Benchmark for Al7Te10 (R32)

Lattice constant c: measured: 17.932 Å (crystal structure determination) | calculated: DFT (PBE) 18.21 Å; DFT (PBEsol) 17.89 Å
Lattice constant a: measured: 14.395 Å (crystal structure determination) | calculated: DFT (PBE) 14.82 Å; DFT (PBEsol) 14.41 Å